Simulation summary

Ba₇Bi₂FeO₂ [I4/mmm, tetragonal] by DFT-PBEsol → volume per atom 33.2 Å³ per atom
FeGa₂HfMn [I4̄m2, tetragonal] by PET-OMat-S (machine-learned potential) → volume per atom 15.4 Å³ per atom
IrRhSr₂Zn₄ [Amm2, orthorhombic] by DFT-HSE06 → volume per atom 21.8 Å³ per atom
AlAuS₂ [I4̄2d, tetragonal] by DFT-HSE06 → volume per atom 20.8 Å³ per atom
Al₄Fe [I4/m, tetragonal] by HSE12s → volume per atom 13.8 Å³ per atom
Ba2Ca4TiO8 [I4/mmm] by MACE-MPA-0 (machine-learned potential) → volume per atom 16.9 Å³ per atom
Ge₃PbSe₆ [Pm, monoclinic] by r²SCAN+rVV10 → volume per atom 24.3 Å³ per atom
Zn8In [I4/mmm] by PET-OMat-S (machine-learned potential) → volume per atom 16.4 Å³ per atom
SrNiO3 [Pm-3m] by DFT-HSE06 (remark: doubtful) → volume per atom 11.1 Å³ per atom
Rb2LiPF6 [Fm-3m] by rVV10 → volume per atom 14.3 Å³ per atom
Cd4S2SeTe [P3m1], -1% uniaxial strain along [0001] by MACE-MPA-0 (machine-learned potential) → volume per atom 29.7 Å³ per atom
Zr5Ru4In [P4/mmm], -1.2% uniaxial strain along [100] by mBEEF → volume per atom 18.0 Å³ per atom
In2ZnSiO4 [C2/m], +3% biaxial strain in the (001) plane by DFT-r2SCAN → volume per atom 12.6 Å³ per atom
RbCdSbCl6 [P312] by DFT-r2SCAN → volume per atom 32.8 Å³ per atom
Al₄Ir₅W [P4/mmm, tetragonal] by DFT-r2SCAN → volume per atom 13.7 Å³ per atom
CsMgP [P4/nmm, tetragonal] by DFT-HSE06 → volume per atom 29.5 Å³ per atom
As₂In₅N₃ [I4/mmm, tetragonal], external pressure of 12 GPa by DFT-PBEsol → volume per atom 15.5 Å³ per atom
C₁₄H₄I₆N₄ [P1̄, triclinic] by PBEsol+D3 → volume per atom 17.9 Å³ per atom
Co3Si [P63/mmc], +1% uniaxial strain along [0001] by DFT-r2SCAN → volume per atom 10.2 Å³ per atom
BGaN₂ [P4̄m2, tetragonal], -1% uniaxial strain parallel to [110] by DFT-PBEsol → volume per atom 8.3 Å³ per atom
GeNi₉Sb₂ [P4/mmm, tetragonal], -2% uniaxial strain parallel to [001] by DFT-HSE06 → volume per atom 11.9 Å³ per atom
CO₂ [P4₂/mnm, tetragonal], external pressure of 1.5 GPa by PET-MAD-S 1.6+D3(BJ) (machine-learned potential) → volume per atom 12.7 Å³ per atom; vs measured: CO2 (Pa-3) at ambient pressure: volume 14.82 Å³/atom (150 K, diffraction)
SSe₃Zn₄ [Pc, monoclinic] by DFT-r2SCAN → volume per atom 21.9 Å³ per atom
PbBPO5 [P3121], +1.2% biaxial strain in the (10-10) plane by DFT-PBEsol → volume per atom 12.1 Å³ per atom; vs measured: unstrained PbBPO5 (P3121): volume 11.55 Å³/atom (diffraction)